Simulation summary

WMoGe2 (space group #164), (10-10) surface, slab thickness = 5.4 Å; PBEsol; surface energy: 1.65 J/m²
Zr4S4Te3Se, two-dimensional structure; r2SCAN; work function: 5.21 eV
4H-GaSe, two-dimensional structure, 2-layer stack; HSE06@PBE; calculated band gap: 2.20 eV [expt.: GaSe (P63mc): band gap 3.5 eV (film, 1 layer, 77 K, scanning tunnelling spectroscopy)]
Hf4Zr2CN5 (space group Cm); PBEsol; volume: 11.6 Å³ per atom